Calculated properties

crystal  space group  system  theory  remark  result  lab value
rhombohedral Mo₂Ta₅  R3̄m, No. 166  (0001) surface plane, film 19.5 angstroms in thickness  hybrid DFT (HSE06)  -  work function 3.5 eV  -
monoclinic GeNbPt  P2₁/m, No. 11  (010) surface plane, film 3.9 angstroms in thickness  DFT (r2SCAN)  -  avg. NN distance r_NN 2.533 angstrom; slab thickness d between the centres of the outermost atoms 2.720 angstrom; minimum interatomic distance 2.470 angstrom  -
tetragonal CoFe₃  P4/nmm, No. 129  neutral cobalt vacancy, 32-atom simulation cell, Co-rich chemical potentials  r2SCAN+rVV10  doubtful: it includes the strain energy of another functional's geometry  ΔE_f 2.5 eV  -
cubic OTi₃Zn₂  P4₁32, No. 213  gallium replacing zinc, 1 out of 8  HISS  -  density of states within about 0.4 eV of the Fermi energy 0.559 states/eV per atom  -
LaY2Lu3O9  Cm  -  DD-r2SCANH  -  calculated widest DOS gap near the Fermi level E_F 6.320 eV; calculated HOMO-LUMO energy gap ΔE_HL 6.320 eV  -
rhombohedral Ba₃Ge₂O₉Si  R3̄m, No. 166  -  DFT (PBEsol)  -  harmonic average of the effective mass of holes over crystal directions 2.065 m0; G_Hill 75.45 GPa; E_Hill 189.6 GPa; single-crystal elastic constant C11 234.6 GPa; single-crystal elastic constant C12 81.84 GPa; single-crystal elastic constant C13 50.90 GPa  -
cubic AgBiSr  F4̄3m, No. 216  (110) surface plane, film 7.5 angstroms in thickness  r2SCAN+D3(BJ)  -  electron affinity (EA) 3.3 eV  -
hexagonal GeS  P6₃mc, No. 186  atomically thin sheet, thickness 1 layer  rev-vdW-DF2  -  calculated energy gap 2.5 eV  GeS (Pnma): band gap = 1.6 eV (nanostructure, 60 layers, absorption edge)
monoclinic ordered Cs₀.₅K₀.₅ZnSb₀.₅P₀.₅  C2/m, No. 12  -  DFT (PBEsol)  -  mean atomic volume 29 A^3/atom  -
trigonal Ca₃Ge₂In₃Ir  P31m, No. 157  silicon replacing germanium, 1 out of 6  DFT (r2SCAN)  -  substitution energy 0.4 eV  -
Ta2NbFe9  R-3m  neutral Nb-on-Fe antisite (site 2 of 3), 36-atom cell, from the pure elements  BEEF-vdW  doubtful: it includes the strain energy of another functional's geometry  ΔE_f 0.6 eV  -
tetragonal MnPt₉Sc₂  P4/mmm, No. 123  neutral hydrogen interstitial, periodic cell with 24 atoms  DFT-LDA  -  density of states within about 0.4 eV of the Fermi energy 0.660 states/eV per atom; DOS spin polarization near E_F 20.66 %; total magnetic moment per cell 7.88 μ_B; largest single-site spin moment (m_max) 3.591 μ_B  -